DFT results

According to vdW-DF-cx, NbTe3 [Cmcm] has a volume of 25.7 Å³/atom. According to r2SCAN, BaK2O2 [P-3m1] has a volume of 21.2 Å³/atom. According to r2SCAN+D4, FeOCl-type BrNTi has a volume of 18.4 Å³/atom. As measured, it has a volume of 18.26 Å³/atom (diffraction). According to r2SCAN+rVV10, AgKSe [Cmcm] (nonmagnetic calculation) has a volume of 28.2 Å³/atom. When AgKSe (P4/nmm) is measured, the volume is 25.84 Å³/atom (diffraction). According to HSEsol, Ag8Br48Cs16LaSc7 [Fm-3m] has a volume of 32.9 Å³/atom. At the HSE06 level, O6Sb2Te [C2/c] shows a volume of 17.2 Å³/atom. At the r2SCAN level, AsPPt4Si2Sr2 [I-4m2] shows a volume of 18.8 Å³/atom. At the r2SCAN+rVV10 level, As4O20V3W [P2] shows a volume of 11.5 Å³/atom. At the r2SCAN+rVV10 level, Cd3Cs2Te4 [Ibam] shows a volume of 37.9 Å³/atom. In experiments on Cd3Cs2Te4 (Ibam), the volume is 37.08 Å³/atom (diffraction). At the HSEsol level, Ge26KTe27 [Fm-3m] (nonmagnetic calculation) shows a volume of 26.1 Å³/atom. At the r2SCAN level, Ba3Al3N5 [P-1] shows a volume of 16.2 Å³/atom. At the r2SCAN+rVV10 level, Be2Sc [P6/mmm] (nonmagnetic calculation) shows a volume of 13.7 Å³/atom. According to r2SCAN, α-NaO3V [C2/c] has a volume of 13.8 Å³/atom. Experiment gives NaO3V (Cc) a volume of 13.74 Å³/atom (diffraction). At the r2SCAN level, BaF8PbSr2 [I4/mmm] shows a volume of 17.3 Å³/atom. According to r2SCAN, Ni4Si4Zr3 [Immm] has a volume of 14.2 Å³/atom. At the r2SCAN level, Se4TeZn5 [I-4] shows a volume of 23.8 Å³/atom.